First-principles data

compound	space group	system	functional	result	lab value
rhombohedral Li3MgNi4O8 (lithium magnesium nickel oxide)	R-3m	-	DFT-r2SCAN	largest atomic magnetic moment 1.65 μB; saturation magnetization 0.43 T; Fermi-level spin polarization magnitude 100 %; ferromagnetic stabilization energy relative to the lowest competing magnetic order 5 meV per magnetic atom	-
orthorhombic distrontium germanide	Pnma	carriers: holes	DFT-HSE06	hole effective mass along the lightest direction (HSE06, no SOC) 0.24 m₀; non-SOC HSE06 hole mass in the direction of largest mass 2.79 m₀; assured hole density-of-states effective mass (HSE06, without SOC) 1.34 m₀; valence band complexity factor N_v*K* from HSE06 without spin-orbit coupling 4.0; assured p-type complexity factor (non-SOC HSE06) 4.0; minimum vertical VB1–VB2 splitting near the valence band edge (HSE06, no SOC) 0.02 eV	-
4H-tin diselenide	-	-	r2SCAN+rVV10	lattice contribution to the thermal conductivity along a at 300 K (Boltzmann transport, r2SCAN functional) 9.80 W/mK; lattice thermal cond. κ_latt ∥ b (T = 300 K, r2SCAN, Boltzmann eq.) 9.80 W/mK; κ_L along c at 300 K (r2SCAN-BTE) 1.48 W/mK; Λ at κ_cum/κ_L = 0.5 (r2SCAN phonon BTE, 300 K) 32.9 nm; direction-averaged phonon thermal conductivity of the isotopically pure crystal at 300 K from the Boltzmann transport equation with r2SCAN 7.17 W/mK; 4-phonon to total scattering rate ratio for heat-carrying modes (phonon BTE, r2SCAN, 300 K) 4.9 %	SnSe2 (P-3m1): thermal conductivity 6.9 W/(m K) (single crystal, in the basal plane, 300 K, laser flash), thermal conductivity 0.9 W/(m K) (single crystal, along c, 300 K, laser flash)
half-Heusler magnesium silver antimonide	-	-	DFT-r2SCAN	mean atomic volume 23.0 Å^3/atom	MgAgSb (I-4c2): volume 22.27 Å³/atom (diffraction)